Computed values

The (010) surface plane of CoCrP2 in No. 11 (film thickness 6.1 Å) was studied in DFT (LDA), where its workfunction equals 4.8 eV. Within DFT-PBEsol, the (001) surface of Ca2ScO3 in Immm (4.9 Å film) is found to have a surface energy σ of 1.0 J/m². Within DFT-HSE06, the (10-10) surface plane of hexagonal zirconium(II) oxide in No. 189 (film thickness 12.1 Å) (remark: doubtful: it includes the strain energy of another functional's geometry) is found to have a surface energy σ of 2.5 J/m². The (11-20) surface plane of CaMgAu4In2 in No. 166 (film thickness 11.9 Å) was studied in DFT-PBEsol, where its workfunction equals 4.0 eV. The (100) surface plane of YIn6 in No. 125 (film thickness 9.8 Å) was studied in HISS, where its workfunction equals 4.0 eV. Within r2SCAN+SOC, Cl on the B site (Cl_B) in iridium monoboride in No. 187 (1 out of 18) is found to have a density of electronic states g(E) within roughly 0.4 eV on either side of the Fermi level of 0.299 states/eV per atom. The (110) surface plane of Pt3Ni in No. 47 (film thickness 8.8 Å) was studied in HSE12, where its calculated band gap E_g equals 0.0 eV. The neutral vanadium vacancy (Vac_V) in V4PS8 in No. 216 (26-site supercell, all Δμ = 0 relative to the elemental phases) was studied in DFT-r2SCAN (remark: doubtful: it includes the strain energy of another functional's geometry), where its E_form equals 2.5 eV. Pb on the As site (Pb_As) (4-fold site) in CdAs4 in No. 14 (1 out of 24) was studied in DFT-r2SCAN, where its a-axis length equals 5.521 Å, its cell parameter along the b axis equals 5.597 Å, its c lattice constant equals 8.162 Å, its average of the 4 shortest interatomic distances from the doping site equals 2.853 Å and its per-atom volume change ΔV/V_0 equals 1.909 %. Bi substituting for S (site 3 of 3) in Cu3SbS4 in Pmn21 (1 in 16) was studied in DFT (LDA), where its density of electronic states g(E) within roughly 0.4 eV on either side of the Fermi level equals 0.418 states/eV per atom. Sr2ZnSeO6 in No. 225 was studied in HSEsol, where its calculated band gap E_g equals 2.1 eV. The neutral N interstitial (N_i) in titanium(II) telluride in No. 129 (supercell size: 32 atoms) was studied in r2SCAN+D3(BJ)-ATM, where its density of electronic states g(E) within roughly 0.4 eV on either side of the Fermi level equals 0.647 states/eV per atom. Within DFT-PBEsol, the (11-20) surface plane of Ti4NiGaN2 in No. 187 (film thickness 5.9 Å) is found to have a density of electronic states g(E) within roughly 0.2 eV on either side of the Fermi level of 0.656 states/eV per atom. Cs3Ag3P2 in R-3m was studied in DFT-HSE06, where its calculated band gap E_g equals 2.1 eV. Within DFT-PBEsol, Ga on the Pt site (Ga_Pt) (site 3 of 3) in Mn2Co3Pt4Ni3 in No. 10 (1 out of 16) is found to have an a-axis length of 5.232 Å, a cell parameter along the b axis of 2.650 Å, a c lattice constant of 11.02 Å, an average of the 12 shortest interatomic distances from the doping site of 2.594 Å and a per-atom volume change ΔV/V_0 of -0.515 %. TlF in Pmmn was studied in SevenNet-0 (machine-learned potential) (remark: doubtful: it relaxed to a cell whose proportions differ from the given one's by over 8%), where its ΔE_f equals -1.7 eV/atom. Experiment gives TlF (Pbcm) a formation enthalpy of -325 kJ/mol (298 K). The (11-20) surface plane of ordered CdS0.2Se0.6Te0.2 in No. 160 (film thickness 4.3 Å) was studied in PBEsol+D3, where its ionisation energy equals 5.7 eV. Within DFT-HSE06, the (10-10) surface plane of WTiC2 in No. 157 (film thickness 5.9 Å) is found to have a density of electronic states g(E) within roughly 0.2 eV on either side of the Fermi level of 0.417 states/eV per atom. Within PET-OMat-S (machine-learned potential), ordered Hg0.2Zn0.8S0.4Te0.6 in No. 8 is found to have an average volume per atom of 27 Å^3/atom. Ba3PbO4 in No. 38 was studied in HSE06+D3, where its hole effective mass m_h* harmonically averaged over directions equals 0.400 m₀. Within DFT (LDA), CsPSSe2 in No. 71 is found to have a hole effective mass m_h* harmonically averaged over directions of 0.995 m₀. Within OFR2, Co3Tl2O8 in C2/m (remark: doubtful: it includes the strain energy of another functional's geometry) is found to have a ΔE_f of -1.1 eV/atom. Within DFT-PBEsol, the (10-11) surface plane of PbMn2Cl6 in No. 162 (film thickness 12.4 Å) is found to have a surface energy σ of 0.2 J/m². Within DFT-HSE06, orthorhombic perovskite yttrium indate is found to have a calculated band gap E_g of 4.3 eV. In the lab, YInO3 (P63cm) shows a band gap of 3.8 eV (powder, diffuse reflectance edge).